Calculated properties

TM predicts that La2N (P4/mmm) (on the lattice of La2O) has a near-Fermi-level density of states (DOS, window half-width ≈ 0.2 eV) of 0.728 states/eV per atom and an average Fermi velocity of 4.801 10⁵ m/s.
r2SCAN+D3(BJ) predicts that HfSSe5TiZr (P1) has an average volume per atom of 23.8 Å^3/atom.
HSE gives Cd4Zn3S6Se (R3m) (at 1 GPa) a lowest zone-centre optic mode frequency (negative when imaginary) of 25.18 cm-1.
HSE12s predicts that InMg2Rh3 (Cmmm) has a computed band gap of 0.00 eV.
HSE predicts that antifluorite dimagnesium carbide (biaxially strained by +0.75% in the (110) plane) has a computed band gap of 1.36 eV.
PET-MAD-S 1.6 (machine-learned potential) predicts that ordered Sr0.5Ca0.5B2C2 (I422) has a formation energy of -0.45 eV per atom.
rVV10 predicts that Nb3MoS8 (R3m) (+3% biaxial strain in the (0001) plane, other dimensions held) (remark: without LO-TO splitting) has a highest phonon wavenumber at q = 0 (without LO–TO splitting) of 364 cm-1.
AM05 predicts that Co2PdPt (P4mm) (using the FeCo2Pd cell parameters) has a near-Fermi-level density of states (DOS, window half-width ≈ 0.2 eV) of 0.966 states/eV per atom, an average Fermi velocity of 3.792 10⁵ m/s, a spin polarization near the Fermi level of -39.88 % and a largest atomic spin magnetic moment of 1.736 Bohr magnetons.
PET-OMat-S (machine-learned potential) predicts that BiBr6Li2Tl (R-3) has a K_0 of 13 GPa.
PET-OMat-S (machine-learned potential) gives AlPd2Rh (P4/mmm) an average volume per atom of 14.5 Å^3/atom.
r²SCAN gives Mg3SSe2 (Immm) (+2% biaxial strain parallel to (001), zero out-of-plane strain) a computed E_g^dir of 2.683 eV.
GGA-PBEsol predicts that C4HfSiTi2 (P3m1) has a formation energy of -0.16 eV per atom.
HSE predicts that CdHg3SSe3 (Pm) has a directional harmonic mean hole mass ⟨1/m_h*⟩⁻¹ of 0.109 mₑ and a ΔE_mix vs. Pm Cd4SSe3 and Pm Hg4SSe3 of 0.384 meV atom⁻¹.
MS1 predicts that Ga4MgSr (P6/mmm) has a near-Fermi-level density of states (DOS, window half-width ≈ 0.2 eV) of 0.456 states/eV per atom.
r²SCAN gives HfZrPt2Se4Te4 (Cm) (remark: doubtful: it includes the strain energy of another functional's geometry) a formation energy of -0.85 eV per atom.
r²SCAN predicts that RbGaPH (P63mc) (remark: without LO-TO splitting) has a highest phonon wavenumber at q = 0 (without LO–TO splitting) of 1708 cm-1.
PET-OMat-S (machine-learned potential) predicts that AsCdSbSr2 (Cmc2_1) has a lowest zone-centre optic mode frequency (negative when imaginary) of 49.61 cm-1.
GGA-PBEsol gives ordered Hf0.75Zr0.25C (Pm-3m) an average volume per atom of 12.3 Å^3/atom.
SCAN gives S6Sn2Te (P-31m) (remark: doubtful: it includes the strain energy of another functional's geometry) a formation energy of -0.31 eV per atom.
GGA-PBEsol predicts that Mg2PtSrZn (I4mm) has a ρλ figure of merit for basal-plane transport of 13.95 10⁻¹⁶ Ω m², an out-of-plane (c-axis) ρλ product of 14.22 10⁻¹⁶ Ω m², a Voigt-Reuss-Hill Poisson ratio ν_VRH of 0.302, a polycrystalline longitudinal elastic wave velocity v_l of 3.727 km s⁻¹, a transverse wave speed c_T in a polycrystalline solid of 1.986 km s⁻¹ and a Debye temperature Θ_D from the average sound velocity of 234.4 K.
r²SCAN gives Be3Cd5S8 (R3m) a m_e* of 0.23 mₑ.
GGA-PBEsol gives N2TaW (P3m1) a ρλ figure of merit for basal-plane transport of 8.732 10⁻¹⁶ Ω m² and an out-of-plane (c-axis) ρλ product of 11.08 10⁻¹⁶ Ω m².
r²SCAN predicts that AgCuGa2Se2Te2 (P1) has a directional harmonic mean hole mass ⟨1/m_h*⟩⁻¹ of 0.191 mₑ.
HSE gives BCNi4 (P4/mmm) (using the Ag4BC cell parameters) a lowest zone-centre optic mode frequency (negative when imaginary) of -336.0 cm-1.
HSE gives Al4NP2Sb (P-4m2) a lowest zone-centre optic mode frequency (negative when imaginary) of 69.92 cm-1.
As measured, unstrained InSb (F-43m) has a volume of 33.85 Å³/atom (diffraction). LDA predicts that zinc-blende indium(III) antimonide (F-43m) (+3.6% [110] uniaxial strain) has an average volume per atom of 34.2 Å^3/atom.
r2SCAN+D4 gives ordered Hg0.75Cd0.25Se0.5Te0.5 (R3m) an average volume per atom of 31.9 Å^3/atom.
r²SCAN gives C5NbSi4 (I-4) a lowest zone-centre optic mode frequency (negative when imaginary) of 152.8 cm-1.
GGA-PBEsol predicts that GeIr3 (I4/mcm) has a phonon resistivity ρ_ph perpendicular to c at T = 300 K of 84.34 uOhm cm, a 300 K lattice-scattering resistivity along c of 60.41 uOhm cm, a λ_ep of 0.289 and an electronic mean free path ℓ at 300 K of 4.015 nm.
WC gives LaNaTe2 (R3m) (remark: doubtful: it includes the strain energy of another functional's geometry) a formation energy of -1.34 eV per atom.
HSE gives CHf3N3Zr (Pm-3m) (+1.6% biaxial strain parallel to (110), zero out-of-plane strain) a computed band gap of 0.00 eV.
Stillinger-Weber (force field) predicts that ordered Cd0.2Zn0.8Te (Imm2) has a lowest zone-centre optic mode frequency (negative when imaginary) of 46.20 cm-1.